MACE-MPA-0 (machine-learned potential) predicts that trigonal Cd₄S₂SeTe (#156) (-3% uniaxial strain along [0001], other dimensions held) (remark: without LO-TO splitting) has a highest optical phonon frequency at Γ of 271 cm^-1.
PET-OMat-S (machine-learned potential) predicts that BiGa3N4 (Pmm2) (remark: without LO-TO splitting) has a highest optical phonon frequency at Γ of 629 cm^-1.
MACE-MPA-0 (machine-learned potential) predicts that trigonal MnTaNb (#156) (remark: without LO-TO splitting) has a highest optical phonon frequency at Γ of 201 cm^-1.
MACE-MPA-0 (machine-learned potential) predicts that tetragonal Pr₂S₂Te (#139) (remark: without LO-TO splitting) has a highest optical phonon frequency at Γ of 285 cm^-1.
DFT (PBEsol) gives trigonal SnZnS₂ (#164) (remark: without LO-TO splitting) a highest optical phonon frequency at Γ of 248 cm^-1.
GAM predicts that rhombohedral Sr₄Te₃ (#166) (remark: without LO-TO splitting) has a highest optical phonon frequency at Γ of 143 cm^-1.
MACE-MPA-0+D3(BJ) (machine-learned potential) predicts that orthorhombic C₃H₅N₃O₈ (#36) (at 8 GPa) (remark: without LO-TO splitting) has a highest optical phonon frequency at Γ of 3210 cm^-1.
PET-OMat-S (machine-learned potential) gives CrMoPAs3 (Cm) (remark: without LO-TO splitting) a highest optical phonon frequency at Γ of 365 cm^-1.
PET-OMat-S (machine-learned potential) predicts that trigonal Ni₂Ag₂In₅Bi (#156) (remark: without LO-TO splitting) has a highest optical phonon frequency at Γ of 165 cm^-1.
MACE-MPA-0 (machine-learned potential) predicts that orthorhombic WV₂CrN₄ (#65) (remark: without LO-TO splitting) has a highest optical phonon frequency at Γ of 560 cm^-1.
GFN1-xTB (tight binding) predicts that monoclinic ordered In₀.₄Ga₀.₆As (#8) (remark: without LO-TO splitting) has a highest optical phonon frequency at Γ of 258 cm^-1. In the lab, In0.4Ga0.6As (alloy, F-43m) shows a highest zone-centre phonon of 260 cm⁻¹ (far-infrared reflectivity).
PET-OMAD-S (machine-learned potential) predicts that monoclinic Hg₃AsI₃ (#6) (remark: without LO-TO splitting) has a highest optical phonon frequency at Γ of 221 cm^-1.
PET-OMat-S (machine-learned potential) gives La2Ni2SnSiC2 (P4mm) (remark: without LO-TO splitting) a highest optical phonon frequency at Γ of 770 cm^-1.
MACE-MPA-0 (machine-learned potential) predicts that tetragonal MoGeO₄ (#113) (remark: without LO-TO splitting) has a highest optical phonon frequency at Γ of 645 cm^-1.
DFT (PBEsol) gives KInBr3 (R3) (remark: without LO-TO splitting) a highest optical phonon frequency at Γ of 156 cm^-1.
DFT (PBEsol) predicts that cubic Ti₄IrRh₃As₄ (#215) (remark: without LO-TO splitting) has a highest optical phonon frequency at Γ of 300 cm^-1.